At the r²SCAN level, hexagonal Mn2Si in P63/mmc shows a volume of 13 Å³/atom.
According to r²SCAN, tetragonal AgIn3P2Te2 in P-4m2 has a volume of 30 Å³/atom.
At the r²SCAN level, ScTa4C5 in R-3m shows a volume of 11 Å³/atom.
At the r2SCAN+rVV10 level, hexagonal Na3Sb in P63/mmc shows a volume of 29 Å³/atom. Experimentally, it has a volume of 29.48 Å³/atom (diffraction).
At the r²SCAN level, monoclinic Ba2Ta6O15(TeO3)2 in C2/m shows a volume of 15 Å³/atom. In experiments on it, the volume is 14.48 Å³/atom (diffraction).
According to r2SCAN+rVV10, Cd3BeSe4 in I-42m has a volume of 25 Å³/atom.
At the r²SCAN level, orthorhombic AuCr7N16 in Amm2 shows a volume of 9 Å³/atom.
According to HSE06, monoclinic ordered Mg0.125Cd0.875O in Cm has a volume of 16 Å³/atom.
At the r²SCAN level, tetragonal ordered ZnTe0.2Se0.8 in I-4m2 shows a volume of 24 Å³/atom.
According to r²SCAN, DyZnSn in P63/mmc has a volume of 23 Å³/atom.
According to r²SCAN, α-lithium iridate has a volume of 9 Å³/atom.
According to r2SCAN+rVV10, orthorhombic ZnBe2Te3 in Imm2 has a volume of 24 Å³/atom.